Q: What does PET-OMat-S+D3(BJ) (machine-learned potential) give for Ca2SrSe3 [#164]?
A: The cell volume per atom is 26.9 A^3/atom.

Task: estimate the Stillinger-Weber (force field) result for wurtzite CdS (under 3 GPa pressure).
Answer: cell volume per atom 23.7 A^3/atom
Experimentally, CdS (P63mc) at ambient pressure has a volume of 25.12 Å³/atom (diffraction).